First-principles data

crystal  symmetry  case  method  remark  atomic volume [Å³/atom]  observed
MnZn  Pm-3m  -1% biaxial strain in the (110) plane  PET-OMat-S (machine-learned potential)  -  13  unstrained MnZn (Pm-3m): volume 14.47 Å³/atom (diffraction)
TaNbMo2S8  Pm, #6  -  rVV10  -  19  -
GeSiO4  Cmmm, #65  at 6 GPa  GGA-PBE  -  9  -
TiWO5  Pm  -  PET-OMat-S (machine-learned potential)  -  13  -
Sn2ScTaO6  Fm-3m, #225  at 10 GPa  PET-MAD-S 1.6 (machine-learned potential)  -  13  -
Rb2InCuCl6  Fm-3m, #225  +2.4% biaxial strain in the (001) plane  PET-OMAD-S (machine-learned potential)  -  26  -
zinc-blende SiGe  -  -1% uniaxial strain along [111]  GFN1-xTB (tight binding)  -  23  -
TiNbGe4  F222  -  GGA-PBEsol  -  16  -
L11 CoPt  R-3m  spins ferromagnetic  r2SCAN+rVV10  -  13  CoPt (P4/mmm): volume 13.34 Å³/atom (diffraction)
GaAlAsSb  R3m, #160  -  GGA-PBE  -  27  -
Zn2GaAl3O8  R-3m, #166  -  GGA-PBEsol  -  10  -
alpha-calcium orthosilicate  P-3m1, #164  -  GGA-PBEsol  -  13  Ca2SiO4 (P21/c): volume 12.38 Å³/atom (diffraction)
ZrNb2V3N6  P3m1, #156  +1% uniaxial strain along [0001]  GGA-PBE  -  10  -
GeHf2O6  C2, #5  -  MACE-MPA-0 (machine-learned potential)  -  21  -
WMo4  R-3m, #166  -  GGA-PBEsol  -  16  -
zirconium(IV) carbide  P6_3/mmc, #194  -  RPBE  -  13  ZrC (Fm-3m): volume 12.98 Å³/atom (298 K, diffraction)
Ti2CO2  I-4m2, #119  at 8 GPa  LDA  -  11  -
wurtzite AlN  P63mc  -  r2SCAN+D3(BJ)  -  10  volume 10.43 Å³/atom (diffraction)
Hg2SeTe  R3m, #160  +2% biaxial strain in the (10-10) plane  GGA-PBEsol  -  32  -
TaMo3Se8  P-6m2, #187  +0.8% biaxial strain in the (0001) plane  GFN1-xTB (tight binding)  -  20  -
In2B3N5  R3m  -  PET-OMAD-S (machine-learned potential)  -  9  -
MgCoSnO4  Pnma  -  PBE+U  -  12  -
PbSrTi2O6  Amm2, #38  -  GGA-PBE  -  14  -
WRuO4  Cmmm  -  PET-MAD-S 1.6 (machine-learned potential)  -  11  -
CrNiAs  P-62m, #189  -0.75% uniaxial strain along [11-20]  LDA  -  12  unstrained CrNiAs (P-62m): volume 13.09 Å³/atom (diffraction)
delta′-dititanium nitride  -  +1.5% biaxial strain in the (001) plane  GFN1-xTB (tight binding)  -  12  unstrained Ti2N (I41/amd): volume 12.58 Å³/atom (diffraction)
CoMn  P-6m2, #187  -  MACE-MPA-0 (machine-learned potential)  -  10  -
AgIn  P-3m1  -  AM05  -  21  -
trigonal tellurium  -  -2% biaxial strain in the (0001) plane  PBE+D3+SOC  -  33  unstrained Te (P3121): volume 34.00 Å³/atom (diffraction)
CoCu  Imma, #74  -  MEAM (force field)  -  12  -
VCrSe2  C2/m, #12  +1% biaxial strain in the (001) plane  SevenNet-l3i5 (machine-learned potential)  doubtful  18  -
WMoO6  Pmma  -1% biaxial strain in the (100) plane  GGA-PBE  -  14  -